DFT results

| formula | space group | case | theory | remark | result | measured |
|---|---|---|---|---|---|---|
| diamond-cubic Ge | - | - | WC | - | near-Fermi-level density of states (DOS, window half-width ≈ 0.2 eV) 0.019 states/eV per atom | - |
| α′-CoFe (110) surface | - | 9.9 Å slab | GGA-PBEsol | - | WF 5.01 eV | - |
| pyrite-type MgTe2 | - | point defect I_Te, 1 in every 16 substituted | GGA-PBE | - | energy of substitution 0.14 eV | - |
| orthorhombic ZnGeN2 (100) surface | Pna2_1 | 13.5 Å slab | HSE06@PBE | - | electron affinity χ 3.96 eV | - |
| ordered Mg0.2Cd0.8Se0.6Te0.4 | Cm | point defect V_Se^{0} (next to 4 Cd), simulation box of 30 atoms | r²SCAN | - | mean outward NN displacement Δr around the defect -0.183 Å; maximum host-atom displacement Δr_max 0.872 Å | - |
| IrInBi (110) surface | F-43m | 9.1 Å slab | r²SCAN | - | computed band gap 0.00 eV | - |
| α-TeI | - | freestanding sheet, 2 layers thick | PBE+D3(BJ) | - | computed band gap 0.70 eV | bulk TeI (α, P-1): optical gap = 1.32 eV (optical) |
| NbReSi | P31m | point defect V_Si^{0} (6-fold site), simulation box of 27 atoms | optB88-vdW | - | near-Fermi-level density of states (DOS, window half-width ≈ 0.4 eV) 0.403 states/eV per atom | - |
| ordered InAl2.5Ga0.5NAs3 | Cm | - | PET-OMAD-S (machine-learned potential) | - | atomic volume 20.5 A^3/atom | - |
| Sc3Al2InN6 | C2/m | - | LDA | - | conduction-band effective mass 0.44 m₀ | - |
| CaPd2Ge2 | I4/mmm | - | GGA-PBE | - | lattice constant a 4.351 Å; unit-cell edge length c 10.19 Å; ρ 6.852 g/cc; average nearest-neighbor distance ⟨d_NN⟩ 2.686 Å; minimum nearest-neighbour distance 2.525 Å | a = 4.322, c = 9.967 Å (ThCr2Si2-type tetragonal, 300 K, powder XRD) |
| TaWS2Se2 | P-6m2 | point defect P_S, 1 in every 8 substituted | PET-OMAD-S (machine-learned potential) | doubtful: it includes the strain energy of another functional's geometry | energy of substitution 1.28 eV | - |